Computed values

We ran DFT (r2SCAN) on α-ZnP2 [P43212, No. 96] (+1.5% shear, axes [001] and [100]) and found that its low-frequency dielectric constant is 10. Experiment gives unstrained ZnP2 (P21/c) a static permittivity of 9.3 (along c).

When chalcopyrite MgSiAs2 [I-42d] (at 0.5 GPa) is calculated with DFT-PBEsol (remark: doubtful), the low-frequency dielectric constant is 12.

We ran DFT (r2SCAN) on Cd2SiS4 [I-42m, No. 121] (fixed Hg2SiS4 cell) and found that its low-frequency dielectric constant is 9.

When Ga3BP3Sb [Amm2, No. 38] (fixed Al3BP3Sb cell) is calculated with DFT (r2SCAN) (remark: doubtful), the low-frequency dielectric constant is 12.

When CdCN2 [R-3m] (+1% biaxial strain in the (0001) plane, other dimensions held) is calculated with DFT-PBEsol, the low-frequency dielectric constant is 13.

We ran DFT (r2SCAN) on Al4GaInP6 [P3m1, No. 156] (-1% isotropic strain within the (0001) plane) and found that its low-frequency dielectric constant is 10.

When Li2SnGeSe3S [Cm] (-0.8% biaxial strain in the (100) plane) is calculated with DFT (r2SCAN), the low-frequency dielectric constant is 21.

When ordered In0.2Ga0.8P [R3m, No. 160] is calculated with DFT-PBEsol (remark: doubtful), the low-frequency dielectric constant is 13.

When w-BN is calculated with DFT (r2SCAN), the low-frequency dielectric constant is 7. In the lab, BN (phase not stated) shows a static permittivity of 7.1 (298 K, from infrared measurement).

When ordered Cs0.5K0.5NbO3 [R3m, No. 160] is calculated with DFT (r2SCAN), the low-frequency dielectric constant is 16.

When InAgCsFrCl6 [F-43m, No. 216] is calculated with DFT (r2SCAN), the low-frequency dielectric constant is 8.

When Ba6STeSe4 [C2/m, No. 12] is calculated with DFT (r2SCAN), the low-frequency dielectric constant is 13.

We ran DFT-PBEsol on Zr2La2O7 [C2/m, No. 12] and found that its low-frequency dielectric constant is 12. In the lab, Zr2La2O7 (Fd-3m) shows a static permittivity of 25 (ceramic).

When Mg5ZnTeS2Se3 [P1] is calculated with DFT (r2SCAN), the low-frequency dielectric constant is 7.

We ran DFT-PBEsol on YScO4 [Cm, No. 8] and found that its low-frequency dielectric constant is 13.

We ran DFT-PBEsol on ZnCaSi2N4 [I-4, No. 82] and found that its low-frequency dielectric constant is 12.